Simulation summary

| crystal | space group | case | theory | remark | result | measured |
|---|---|---|---|---|---|---|
| SnGeSi₂O₈ | Cmmm | -0.8% biaxial strain in the (001) plane | MACE-MPA-0 (machine-learned potential) | - | mean atomic volume 9.4 Å^3/atom | - |
| delta1-MoN | - | +1.5% biaxial strain in the (0001) plane | r2SCAN | - | electronic DOS in a window of about ±0.2 eV centered on the Fermi energy 0.535 states/eV per atom; avg. Fermi velocity v_F 6.292 10⁵ m/s | - |
| Na₂CoSnO₄ | C2/m | +1% biaxial strain in the (001) plane | PET-OMat-S (machine-learned potential) | - | mean atomic volume 12.0 Å^3/atom | - |
| HfZrVN3 | P3m1 | -2.4% biaxial strain in the (0001) plane | r2SCAN | doubtful | lattice parameter a 3.079 angstrom; cell length c 7.676 angstrom; theoretical density 9.553 g/cm³; mean nearest-neighbour distance 2.160 angstrom; distance from zirconium to the closest atom in its first coordination shell 2.231 angstrom; maximum first-shell Zr–neighbour separation r_max 2.284 angstrom | - |
| IrNi₃Ge₂Si₂ | Pm | at 3 GPa | PBE | - | lattice parameter a 5.359 angstrom; b lattice parameter 3.395 angstrom; cell length c 5.883 angstrom; theoretical density 8.837 g/cm³; mean nearest-neighbour distance 2.344 angstrom; mean bond length between the Ir site and its 10 nearest neighbours 2.601 angstrom | - |
| CdHgSTe | P3m1 | -0.5% biaxial strain in the (0001) plane | PBEsol | - | lowest zone-center optical phonon frequency (negative if imaginary) 20.70 cm^-1 | - |
| SeS | P2 | at 4.5 GPa | PBE | - | computed band gap E_g 0.33 eV | - |
| B2 LuMg | Pm-3m | - | vdW-DF-cx | - | second-order elastic constant C44 51.39 GPa; isotropic Poisson ratio (VRH) 0.282 | - |
| Cd₃Al | I4/mmm | at 8 GPa | RPBE | - | electronic DOS in a window of about ±0.2 eV centered on the Fermi energy 0.323 states/eV per atom; avg. Fermi velocity v_F 14.12 10⁵ m/s | - |
| K₂CdSe₂O₆ | R-3m | -0.5% biaxial strain in the (0001) plane | HSE06@PBE | - | computed band gap E_g 5.13 eV | unstrained K2CdSe2O6 (R-3m): band gap = 4.77 eV (powder, UV-vis diffuse reflectance) |
| Ti₃Nb₂CN₄ | R3m | -1% uniaxial strain along [0001] | PBE | - | electronic DOS in a window of about ±0.2 eV centered on the Fermi energy 0.374 states/eV per atom | - |
| Cs₂PtC₂ | P-3m1 | - | LDA | - | mean atomic volume 26.9 Å^3/atom | volume = 28.71 Å³/atom (diffraction) |
| LaVO₂S | P4/mmm | - | PBEsol | doubtful | highest spin moment of any atom 0.931 Bohr magnetons | - |
| HAsO3 | R-3 | - | PBE+D3 | - | mean atomic volume 8.9 Å^3/atom | - |
| CdHg₂Zn₂Te₅ | Imm2 | +2.25% uniaxial strain along [100], other dimensions held | r2SCAN | - | lowest zone-center optical phonon frequency (negative if imaginary) 16.63 cm^-1 | - |
| FeMo₂ | P-3m1 | P-3m1 order with 42% unlike pairs | vdW-DF-cx | - | mean atomic volume 14.1 Å^3/atom | - |
| ZnMn₂Se₄ | Fd-3m | - | r2SCAN | - | electronic DOS in a window of about ±0.4 eV centered on the Fermi energy 0.344 states/eV per atom; spin polarization near E_F 98.78 %; highest spin moment of any atom 3.917 Bohr magnetons | - |
| MnBiSbSe₄ | - | two-dimensional structure | PBE | - | magnetic moment 0.71 μB per atom | - |
| WMo₂C₃ | P-6m2 | +1% uniaxial strain along [1-100] | PBEsol | - | mean atomic volume 10.2 Å^3/atom | - |
| In₂AlN₃ | Cmc2₁ | -1.6% biaxial strain in the (100) plane | HSE06 | - | computed band gap E_g 2.01 eV | - |
| Cs₂SiCl₂F₄ | I4/mmm | +1% biaxial strain in the (110) plane | r2SCAN | - | mean atomic volume 22.7 Å^3/atom | - |
| MoReS₂Se₂ | P-6m2 | -0.75% uniaxial strain along [11-20] | PBE+D3(BJ) | - | cell length c 12.56 angstrom; theoretical density 7.812 g/cm³; mean nearest-neighbour distance 2.466 angstrom; distance from molybdenum to the closest atom in its first coordination shell 2.399 angstrom; maximum first-shell Mo–neighbour separation r_max 2.404 angstrom; avg. transverse strain ε_T 0.158 % | - |
| NaInH4 | R-3m | - | MS2 | doubtful: it includes the strain energy of another functional's geometry | formation energy from the elements 0.17 eV/atom | - |
| cubic ZnS | - | - | PBE | - | mean atomic volume 20.2 Å^3/atom | volume = 19.78 Å³/atom (diffraction) |
| Ga₂AlNAs₂ | P3m1 | - | PBEsol | - | mean atomic volume 18.6 Å^3/atom | - |
| VSe | P63/mmc | on the lattice of VS | PBE | - | mean nearest-neighbour distance 2.385 angstrom; mean bond length between the Se site and its 6 nearest neighbours 2.385 angstrom | - |
| PtPb₂ | P31m | - | PBE+D3(BJ) | - | computed band gap E_g 0.00 eV | - |
| MnCd₂S₃ | I-4m2 | - | MACE-MPA-0 (machine-learned potential) | - | mean atomic volume 24.7 Å^3/atom | - |
| NaNbO₃ | R3m | +0.75% biaxial strain in the (0001) plane | PW91 | - | ΔE vs. the undeformed cell 1.190 meV atom⁻¹; avg. in-plane stress (+ = tension) 1.965 GPa | - |
| HfTiO₄ | P-4m2 | at 3 GPa | PBEsol | doubtful | hole effective mass (harmonic mean over directions) 1.126 m_0 | - |
| Al₄P₃As | Amm2 | - | PBE+D3(BJ) | - | hole effective mass (harmonic mean over directions) 0.313 m_0; G_VRH 46.75 GPa; VRH Young's modulus 118.3 GPa; isotropic Poisson ratio (VRH) 0.265; Vickers hardness H_V from an empirical formula 7.059 GPa | - |
| WMoAl10 | P312 | +1% biaxial strain in the (0001) plane | PBEsol | - | electronic DOS in a window of about ±0.4 eV centered on the Fermi energy 0.197 states/eV per atom; ΔE vs. the undeformed cell 2.572 meV atom⁻¹; avg. in-plane stress (+ = tension) 2.737 GPa | - |